Computed values

rev-vdW-DF2 predicts that InB2N3 (Cmcm) (at 4 GPa) has an a of 2.725 angstrom, a lattice parameter b of 15.44 angstrom, a lattice constant c of 5.953 angstrom, a theoretical density of 4.731 g/cc, a mean NN distance of 1.524 angstrom and an average In-site bond length (2 nearest neighbors) of 1.980 angstrom.
PBEsol gives trigonal Ga₂AlPAs₂ (No. 156) an a of 3.955 angstrom, a lattice constant c of 9.685 angstrom, a theoretical density of 4.395 g/cc and a mean NN distance of 2.406 angstrom.
rev-vdW-DF2 predicts that rhombohedral Sn₃CuO₄ (No. 160) (at 1 GPa) has an a of 3.735 angstrom, a lattice constant c of 32.73 angstrom, a theoretical density of 6.092 g/cc, a mean NN distance of 2.125 angstrom and an average Cu-site bond length (4 nearest neighbors) of 2.116 angstrom.
PBE predicts that Co2NiSi6 (Fmmm) has an a of 5.380 angstrom, a lattice parameter b of 5.382 angstrom, a lattice constant c of 16.18 angstrom, a theoretical density of 4.891 g/cc and a mean NN distance of 2.319 angstrom.
PBE predicts that rhombohedral Sc₃In₂GaN₆ (No. 146) has an a of 6.076 angstrom, a lattice constant c of 16.29 angstrom, a theoretical density of 4.957 g/cc and a mean NN distance of 2.064 angstrom.
PBE predicts that monoclinic InGa₃O₆ (No. 8) (-2% biaxial strain in the (010) plane) has an a of 12.54 angstrom, a lattice parameter b of 3.215 angstrom, a lattice constant c of 5.883 angstrom, a theoretical density of 6.032 g/cc, a mean NN distance of 1.894 angstrom and a minimum first-shell distance around Ga of 1.830 angstrom.
PBE+D3(BJ) gives β-Bi₂Pd (-1.2% biaxial strain in the (001) plane) an a of 3.334 angstrom, a lattice constant c of 12.88 angstrom, a theoretical density of 12.17 g/cc, a mean NN distance of 2.963 angstrom, a minimum first-shell distance around Pd of 2.963 angstrom and a longest Pd bond length in the first coordination shell of 2.963 angstrom. Experimentally, unstrained Bi2Pd (tetragonal beta phase, I4/mmm) has a = 3.369, c = 12.98 Å (single crystal, X-ray diffraction). Experimentally, unstrained Bi2Pd (β, I4/mmm) has a density of 11.87 g/cm³ (X-ray density).
PBEsol gives orthorhombic CoAgCu (No. 44) an a of 2.626 angstrom, a lattice parameter b of 3.583 angstrom, a lattice constant c of 8.235 angstrom, a theoretical density of 9.872 g/cc, a mean NN distance of 2.557 angstrom and a minimum first-shell distance around Ag of 2.626 angstrom.
PBEsol predicts that orthorhombic ZnSnPAs (No. 24) (+1.5% uniaxial strain along [001]) has an a of 5.681 angstrom, a lattice parameter b of 5.710 angstrom, a lattice constant c of 11.69 angstrom, a theoretical density of 5.079 g/cc, a mean NN distance of 2.432 angstrom and a minimum first-shell distance around As of 2.454 angstrom.
PBEsol predicts that monoclinic In₃GaAsSb₃ (No. 8) has an a of 14.74 angstrom, a lattice parameter b of 4.463 angstrom, a lattice constant c of 7.749 angstrom, a theoretical density of 5.652 g/cc, a mean NN distance of 2.649 angstrom and a β (conventional cell) of 100.0 °.
PBEsol predicts that rhombohedral LiMn₄O₈ (No. 166) (-1% uniaxial strain along [0001]) has an a of 5.639 angstrom, a lattice constant c of 14.88 angstrom, a theoretical density of 4.312 g/cc, a mean NN distance of 1.922 angstrom, a minimum first-shell distance around O of 1.892 angstrom and a longest O bond length in the first coordination shell of 1.926 angstrom.
PBEsol predicts that cubic LaScIr₄ (No. 216) has an a of 7.503 angstrom, a theoretical density of 14.98 g/cc and a mean NN distance of 2.799 angstrom.
PBEsol predicts that γ-Nb₄N₃ (-1.2% biaxial strain in the (001) plane) has an a of 4.300 angstrom, a lattice constant c of 8.616 angstrom, a theoretical density of 8.623 g/cc, a mean NN distance of 2.150 angstrom, a minimum first-shell distance around N of 2.150 angstrom and a longest N bond length in the first coordination shell of 2.170 angstrom. As measured, unstrained Nb4N3 (γ, I4/mmm) has a = 4.386, c = 8.683 Å. As measured, unstrained NbN0.75 (alloy, γ, I4/mmm) has a density of 8.32 g/cm³ (pycnometric).
rVV10 predicts that hexagonal TaWO₄ (No. 187) (-1.5% biaxial strain in the (0001) plane) has an a of 2.885 angstrom, a lattice constant c of 9.895 angstrom, a theoretical density of 9.983 g/cc, a mean NN distance of 2.069 angstrom, a minimum first-shell distance around W of 2.071 angstrom and a longest W bond length in the first coordination shell of 2.071 angstrom.
r2SCAN predicts that Ru3Pd2Ge2Si3 (Cmmm) has an a of 4.238 angstrom, a lattice parameter b of 21.42 angstrom, a lattice constant c of 2.976 angstrom, a theoretical density of 9.168 g/cc, a mean NN distance of 2.570 angstrom and a minimum first-shell distance around Si of 2.565 angstrom.
PBE gives hexagonal YAgO₃ (No. 185) (at 8 GPa) an a of 6.360 angstrom, a lattice constant c of 11.40 angstrom, a theoretical density of 6.110 g/cc, a mean NN distance of 2.073 angstrom, a minimum first-shell distance around Y of 2.267 angstrom and a longest Y bond length in the first coordination shell of 2.378 angstrom.
PBE gives tetragonal Cu₂ZnO₄ (No. 141) (+1% biaxial strain in the (110) plane) an a of 5.495 angstrom, a lattice constant c of 10.92 angstrom, a theoretical density of 5.167 g/cc, a mean NN distance of 1.881 angstrom, a minimum first-shell distance around Cu of 1.862 angstrom and a longest Cu bond length in the first coordination shell of 1.865 angstrom.
PBE gives a 2D sheet of vanadium(III) oxide bromide (+2% uniaxial strain along a shortest lattice vector) an a of 3.510 angstrom, a lattice parameter b of 3.769 angstrom, a mean NN distance of 2.148 angstrom, a distance between the outermost atomic planes of 5.414 angstrom, a minimum first-shell distance around V of 1.957 angstrom and a longest V bond length in the first coordination shell of 2.150 angstrom.
PBEsol gives rhombohedral Ge₄Si₃C₃ (No. 160) an a of 3.524 angstrom, a lattice constant c of 44.11 angstrom, a theoretical density of 4.315 g/cc, a mean NN distance of 2.068 angstrom, a minimum first-shell distance around Ge of 1.946 angstrom and a longest Ge bond length in the first coordination shell of 2.383 angstrom.
PBEsol predicts that monoclinic cadmium tetraphosphide (No. 14) has an a of 5.222 angstrom, a lattice parameter b of 5.121 angstrom, a lattice constant c of 7.601 angstrom, a theoretical density of 3.911 g/cc, a mean NN distance of 2.273 angstrom and a β (conventional cell) of 99.17 °. Experimentally, it has a = 5.27, b = 5.19, c = 7.66 Å (X-ray diffraction, on the paper's own axes) and a density of 3.9 g/cm³ (monoclinic).
PBEsol gives monoclinic Ga₄PAsSb₂ (No. 8) (+0.8% biaxial strain in the (001) plane) an a of 13.74 angstrom, a lattice parameter b of 4.160 angstrom, a lattice constant c of 7.109 angstrom, a theoretical density of 5.221 g/cc, a mean NN distance of 2.469 angstrom and a minimum first-shell distance around As of 2.468 angstrom.
PBEsol gives tetragonal Sr₃AlNbO₇ (No. 107) (-0.5% biaxial strain in the (001) plane) an a of 3.875 angstrom, a lattice constant c of 20.67 angstrom, a theoretical density of 5.292 g/cc, a mean NN distance of 2.070 angstrom, a minimum first-shell distance around Nb of 1.899 angstrom and a longest Nb bond length in the first coordination shell of 2.048 angstrom.
PBE gives a 2D sheet of SnPtSe₄ an a of 3.809 angstrom, a lattice parameter b of 6.581 angstrom, a mean NN distance of 2.570 angstrom and a distance between the outermost atomic planes of 3.018 angstrom.
PBE predicts that rhombohedral Al₅P₂As₃ (No. 160) (+0.5% biaxial strain in the (0001) plane) has an a of 4.007 angstrom, a lattice constant c of 48.73 angstrom, a theoretical density of 3.099 g/cc, a mean NN distance of 2.427 angstrom, a minimum first-shell distance around As of 2.464 angstrom and a longest As bond length in the first coordination shell of 2.480 angstrom.